RhV₃Hf₂ (space group R3̄m), neutral antisite Rh on the vanadium sublattice, supercell size: 24 atoms, reference: pure elements / r²SCAN+SOC (remark: doubtful: it includes the strain energy of another functional's geometry) / E_form -1.06 eV
(112̄0)-oriented CuGePSe surface (space group R3m), film 9.6 angstroms in thickness / DFT-r2SCAN / E_vac − E_CBM 4.81 eV
Cu2AlBS4 (space group I-4), (100) surface, 12.7 Å film / DFT-HSE06 (remark: doubtful: the cells may differ in a second way, such as a distortion that only some of them made, so their differences needn't come from the stated change) / E_vac − E_CBM 4.64 eV
(110)-oriented GaNiSc₂ surface (space group P4/mmm), film 4.5 angstroms in thickness / DFT-PBEsol / work function 3.53 eV
La₂Sr (space group P3̄m1) / vdW-DF-C09 / ΔEf 0.07 eV/atom
Al₂NbHf₃C₂ (space group P3m1), neutral interstitial C, cell size N_atoms = 32 / rev-vdW-DF2 / average DOS within approximately ±0.4 eV of the Fermi level 0.372 states/eV per atom
HgCd₃MgSeTe₄ (space group Cm) / DFT-PBEsol / bulk modulus B0 42 GPa
(001)-oriented wolframite-type gallium tantalate surface, film 9.9 angstroms in thickness / DFT-HSE06 / calculated band gap Eg 4.58 eV [experiment: bulk GaTaO4 (P2/c): band gap 4.61 eV (powder, diffuse reflectance)]
CsNa2Bi (space group Pmmn), neutral Bi vacancy, 32-atom cell, from the pure elements / MS0 (remark: doubtful: it includes the strain energy of another functional's geometry) / E_form 2.45 eV
Al₃PdNb₂ (space group P6₃/mmc) / DFT-PBEsol (remark: without LO-TO splitting) / maximum zone-center phonon frequency (no LO-TO splitting) 525 1/cm
Nb3MoAl4 (space group I4mm) / DFT-r2SCAN / average DOS within approximately ±0.4 eV of the Fermi level 0.650 states/eV per atom / isotropic shear modulus μ (Hill approximation) 65.90 GPa / VRH Young's modulus 171.7 GPa / ΔH_mix relative to MoAl (P4/nmm) and NbAl (P4/nmm) 6.948 meV/atom / Poisson's ratio νH in the Hill approximation 0.303 / polycrystalline longitudinal sound velocity 6.241 km s⁻¹
BaCuBi (space group P-6m2) / PET-MAD-S 1.6 (machine-learned potential) / ΔEf -0.70 eV/atom